AsTeS$_{2}$ [P1, No. 1]
functional: r²SCAN
mean atomic volume: 32 Å³ per atom

Bi2Se2S [R-3m]
functional: r2SCAN+D4
mean atomic volume: 28 Å³ per atom

Zr$_{2}$Se$_{3}$S$_{3}$ [Pm, No. 6]
functional: optB86b-vdW
mean atomic volume: 23 Å³ per atom

Ti$_{15}$WO$_{32}$ [P-4m2, No. 115]
functional: r2SCANh
mean atomic volume: 11 Å³ per atom

Mn$_{4}$FeGa [Cmmm, No. 65]
functional: r²SCAN
mean atomic volume: 14 Å³ per atom

La$_{2}$NiTiO$_{6}$ [P2$_{1}$/c, No. 14]
functional: r2SCAN+U
mean atomic volume: 12 Å³ per atom

Cu$_{7}$Cr$_{8}$SnO$_{32}$ [P-1, No. 2]
functional: r2SCAN+U
mean atomic volume: 12 Å³ per atom

scheelite-type PbWO$_{4}$ [I4$_{1}$/a, No. 88]
functional: HSE
mean atomic volume: 15 Å³ per atom
measured: volume = 14.81 Å³/atom (290 K, diffraction)

Ca$_{3}$NdMn$_{4}$O$_{12}$ [Pm, No. 6]
functional: r²SCAN
mean atomic volume: 11 Å³ per atom

CdZn$_{7}$O$_{8}$ [P3m1, No. 156]
functional: r²SCAN
mean atomic volume: 12 Å³ per atom

AgInS$_{2}$ [P3m1, No. 156]
functional: r²SCAN
mean atomic volume: 22 Å³ per atom
measured: AgInS2 (R-3m): volume = 19.76 Å³/atom (diffraction)

LiHf$_{4}$N$_{5}$ [Immm, No. 71]
functional: r²SCAN
mean atomic volume: 11 Å³ per atom

Na2TeO3 [P21/c]
functional: HSE
mean atomic volume: 15 Å³ per atom
measured: volume = 14.67 Å³/atom (diffraction)

Ca8La8Co7RhNb8O48 [P1]
functional: r2SCAN+U
mean atomic volume: 12 Å³ per atom

Ag$_{2}$GaBSe$_{4}$ [I-4, No. 82]
functional: r²SCAN
mean atomic volume: 22 Å³ per atom

Ag$_{3}$V$_{4}$O$_{12}$ [P1, No. 1]
functional: r2SCAN+U+rVV10
mean atomic volume: 12 Å³ per atom